Simulation summary

| formula | space group | system | functional | remark | calculated band gap [eV] | measured |
|---|---|---|---|---|---|---|
| Mo₃V₂W₂ | C2/m, monoclinic | - | MS-B86bl | - | 0.00 | - |
| B₃W₂ | Imm2, orthorhombic | - | DFT-PBEsol | - | 0.00 | - |
| Cd₇S₂Se₂Te₃ | R3m, rhombohedral | on the lattice of Hg7S2Se2Te3 | hybrid DFT (HSE06) | - | 0.86 | - |
| wurtzite-stannite Cu₂GeHgS₄ | Pmn2₁, orthorhombic | at 8 GPa | r2SCANh | - | 1.38 | Cu2GeHgS4 (high-temperature orthorhombic, Pmn21) at ambient pressure: band gap = 1.6 eV |
| Mg2Au5P2 | P4/mmm | - | hybrid DFT (HSE06) | - | 0.00 | - |
| BaMgZn₂ | R3m, rhombohedral | - | hybrid DFT (HSE06) | - | 0.00 | - |
| ε-Fe₃Ge | - | -3.6% biaxial strain in the (0001) plane | PBEsol+DMFT | - | 0.00 | - |
| AgAs₂CuGa₄Te₄ | C222, orthorhombic | at 4 GPa | HSEsol | - | 0.94 | - |
| Co₃CuTaTi | R3m, rhombohedral | +2.4% uniaxial strain along [0001], other dimensions held | MS-B86bl | - | 0.00 | - |
| Hf5TiRh8In2 | P2/m | +2.4% biaxial strain in the (100) plane, other dimensions held | hybrid DFT (HSE06) | - | 0.00 | - |
| InLa₄SbSe₂ | P2/m, monoclinic | - | hybrid DFT (HSE06) | - | 0.00 | - |
| SiZr₃ | Pm3̄m, cubic | - | HSE12 | - | 0.00 | SiZr3 (Ti3P type, P42/n): band gap = 0 eV (a metal, no gap) |
| FePd₆Pt₂ | C2/m, monoclinic | - | DFT-PBEsol | - | 0.00 | - |
| CuLaOS | P4/nmm, tetragonal | - | GW (G0W0@HSE06) | - | 3.06 | band gap = 3.1 eV |
| Sc5IrIn4 | P4/mmm | - | hybrid DFT (HSE06) | - | 0.00 | - |
| Bi2Sb4SeTe8 | Cm | - | HSE06+D3 | - | 0.63 | - |
| Ga4SnSe8 | R3m | - | DFT (r2SCAN) | doubtful: the gap is so narrow that the bands may be crossed or inverted | 0.07 | - |
| H6SeSBr2 | R3m | -0.5% biaxial strain in the (0001) plane | DFT (LDA) | - | 3.96 | - |
| Mo4ReS9Te | Cm | -2.4% biaxial strain in the (001) plane | HSE03 | - | 0.00 | - |
| CdMoO₆Sr₂ | Fm3̄m, cubic | on the lattice of Sr2UCdO6 | M06-HF | - | 10.31 | - |
| ordered In₀.₆Ga₀.₄As₀.₄Sb₀.₆ | C2, monoclinic | - | TASK | - | 0.50 | - |
| SrRh4P3 | P4/mmm | - | HSEsol | - | 0.00 | - |
| SSn | P4/nmm, tetragonal | - | HSEsol | - | 0.56 | SSn (phase not stated): band gap = 1.11 eV (77 K, optical absorption) |
| As₂Bi₃Ga₅ | I4̄m2, tetragonal | on the lattice of Ga5As2Sb3 | DFT-PBEsol | - | 0.00 | - |
| ordered CuIn₀.₅Ga₀.₅O₂ | P6̄m2, hexagonal | - | DD-r2SCANH | - | 2.30 | - |
| HgSb₂ | P3̄m1, trigonal | - | hybrid DFT (HSE06) | - | 0.00 | - |
| ordered Hf₁.₅Ti₀.₅Pt₃ | Amm2, orthorhombic | +1% biaxial strain in the (001) plane, other dimensions held | mBEEF | - | 0.00 | - |
| orthorhombic BaSi₂ | - | +2.4% biaxial strain in the (100) plane | r2SCANh | - | 1.45 | unstrained BaSi2 (Pnma): band gap = 1.3 eV |
| AsFS | P2₁, monoclinic | - | HSE06+D3(BJ) | - | 3.26 | - |
| CuPd₂Pt₃ | P3̄m1, trigonal | - | PBEsol+DMFT | - | 0.00 | - |
| BaMn₂PSb | I4mm, tetragonal | spins ferromagnetic | DFT (r2SCAN) | - | 0.00 | - |
| Sr2RhCoSi2 | P-4m2 | +3.6% biaxial strain in the (001) plane | hybrid DFT (HSE06) | - | 0.00 | - |